Calculated properties

When ordered Mg0.25Cd0.75F2 (#71) (with the lattice vectors of MgMn3F8) is calculated with GGA-PBE, the electron effective mass m* is 0.47 m₀.
We ran PET-OMAD-S (machine-learned potential) on pyrite-type SiO2 (Pa-3) (at 8 GPa) and found that its volume is 7 Å3/atom. Experimentally, SiO2 (P3221) at ambient pressure has a volume of 12.56 Å³/atom (298 K, diffraction).
We ran r²SCAN on ordered Hf0.75Zr0.25O2 (#10) and found that its calculated electronic band gap is 4.3 eV.
When Ga5SbP4As2 (Cm) is calculated with GFN1-xTB (tight binding), the volume is 23 Å3/atom.
We ran GGA-PBEsol on Cs3Bi2Br9 (#164) (+4.5% strain along the [1-100] axis, no transverse cell relaxation) and found that its calculated electronic band gap is 2.4 eV. As measured, unstrained Cs3Bi2Br9 (layered vacancy-ordered perovskite, P-3m1) has an optical gap of 2.46 eV (powder, UV-vis reflectance).
When CoNiGeSi (#99) is calculated with GGA-PBEsol, the crystallographic density D_x is 7.656 g/cm³, the average nearest-neighbor distance ⟨d_NN⟩ is 2.349 Å, the lattice parameter along the a axis is 3.150 Å, the unit-cell edge length c is 4.772 Å and the mean bond length between the Co site and its 6 nearest neighbours is 2.373 Å.
We ran r²SCAN on VN (#186) and found that its DOS near E_F (about ±0.2 eV) is 0.463 states/eV per atom, its Fermi velocity averaged over the Fermi surface is 2.473 10⁵ m/s, its G_Hill is 67.01 GPa, its Young's modulus E in the Hill approximation is 184.3 GPa, its elastic stiffness c11 is 307.5 GPa and its elastic stiffness c12 is 166.5 GPa. In the lab, VN (NaCl type, Fm-3m) shows a shear modulus of 142 GPa and a Young's modulus of 357 GPa.
When GePb3C3Sn (Pmm2) (-0.75% uniaxial strain along [100]) is calculated with GGA-PBEsol, the volume is 20 Å3/atom.
We ran r²SCAN on LaSi2NbO8 (#119) and found that its calculated electronic band gap is 2.6 eV.
When MgCuZnO3 (#8) (under an applied pressure of 8 GPa) is calculated with GGA-PBEsol, the lattice parameter along the a axis is 11.12 Å, the lattice constant b is 3.570 Å, the unit-cell edge length c is 3.219 Å, the crystallographic density D_x is 5.488 g/cm³, the average nearest-neighbor distance ⟨d_NN⟩ is 1.926 Å and the mean bond length between the Cu site and its 4 nearest neighbours is 1.910 Å.
We ran GGA-PBEsol on SnHfO4 (Cmmm) (on the lattice of SnGeO4) and found that its lowest zone-center optical phonon frequency (negative if imaginary) is -161.2 cm⁻¹.
When ordered W0.75Mo0.25S0.75Se1.25 (#156) is calculated with HSE06@PBE, the calculated smallest direct gap is 1.941 eV.
When SbVS4 (#187) is calculated with PET-OMat-S (machine-learned potential) (remark: doubtful: it includes the strain energy of another functional's geometry), the formation enthalpy is -0.3 eV per atom.
When ordered Mg0.25Zn0.75Se0.5Te0.5 (#156) is calculated with PET-OMat-S (machine-learned potential), the formation enthalpy is -0.7 eV per atom.
When ordered Si0.5Sn0.5 (#186) (under uniaxial strain of +1% in the [1-100] direction) is calculated with GFN1-xTB (tight binding), the E_strained − E_unstrained is 0.487 meV per atom and the uniaxial tensile stress (negative in compression) is 0.593 GPa.
We ran r²SCAN on MnAl2O4 spinel (#227) (-2.4% equibiaxial strain in (001), other strain components zero) and found that its calculated smallest direct gap is 3.367 eV.
When GdCu5 (P6/mmm) (+2% uniaxial strain along [11-20]) is calculated with GGA-PBEsol, the volume is 15 Å3/atom. Experimentally, unstrained GdCu5 (P6/mmm) has a volume of 15.02 Å³/atom (diffraction).
When B2 CoAl (#221) is calculated with PET-OMAD-S (machine-learned potential) (remark: without LO-TO splitting), the highest-frequency Γ mode without LO–TO splitting is 335 cm⁻¹.
When a two-dimensional (2D) nanosheet of HfSTe (under an in-plane biaxial strain of +1%) is calculated with DFT-LDA, the calculated electronic band gap is 0.0 eV.
We ran DFT-LDA on RuCo2Si3 (#123) and found that its DOS near E_F (about ±0.2 eV) is 0.518 states/eV per atom.
We ran LAK on ordered Sn0.25Ge0.75Se (#6) (remark: doubtful: it includes the strain energy of another functional's geometry) and found that its formation enthalpy is -0.2 eV per atom.
When fluorite-type CoSi2 (#225) (+0.8% equibiaxial strain in (110)) is calculated with PET-MAD-S 1.6 (machine-learned potential) (remark: without LO-TO splitting), the highest-frequency Γ mode without LO–TO splitting is 309 cm⁻¹.
We ran rSCAN on Pb2TiNbO6 (#123) (remark: doubtful: it includes the strain energy of another functional's geometry) and found that its formation enthalpy is -2.4 eV per atom.
We ran GGA-PBE on NaLaSn2O6 (P4/mmm) (at 9 GPa) (remark: doubtful) and found that its lattice parameter along the a axis is 3.982 Å, its unit-cell edge length c is 8.096 Å, its average nearest-neighbor distance ⟨d_NN⟩ is 2.153 Å and its mean bond length between the Sn site and its 6 nearest neighbours is 2.016 Å.
When CdSn2O5 (#63) is calculated with MACE-MPA-0 (machine-learned potential), the lowest zone-center optical phonon frequency (negative if imaginary) is 55.89 cm⁻¹.
When GaAlNP (P3m1) is calculated with GGA-PBEsol, the lowest zone-center optical phonon frequency (negative if imaginary) is 108.7 cm⁻¹.
We ran HSEsol on KCl (with the lattice vectors of RbCl) and found that its calculated smallest direct gap is 5.803 eV. Experimentally, unstrained KCl (rock-salt, Fm-3m) has a band gap of 8.5 eV (approximate).
We ran PET-OMat-S (machine-learned potential) on Ni2AlGe (#225) and found that its lowest zone-center optical phonon frequency (negative if imaginary) is 137.3 cm⁻¹.
When HfRh3 (#221) (-3.6% equibiaxial strain in (001), other strain components zero) is calculated with r²SCAN, the lowest zone-center optical phonon frequency (negative if imaginary) is 148.3 cm⁻¹.
When ordered MoSe1.5Te0.5 (#156) (+2.4% equibiaxial strain in (0001)) is calculated with PBE+D3(BJ) (remark: without LO-TO splitting), the highest-frequency Γ mode without LO–TO splitting is 335 cm⁻¹.
We ran GGA-PBEsol on hcp Mg (P63/mmc) (-1.5% biaxial strain in the (10-10) plane) and found that its lowest zone-center optical phonon frequency (negative if imaginary) is 135.1 cm⁻¹.
We ran GGA-PBE on FeCoB2 (I-4m2) (-2.25% biaxial strain in the (001) plane) and found that its lattice strain perpendicular to the (001) planes is 1.688 %.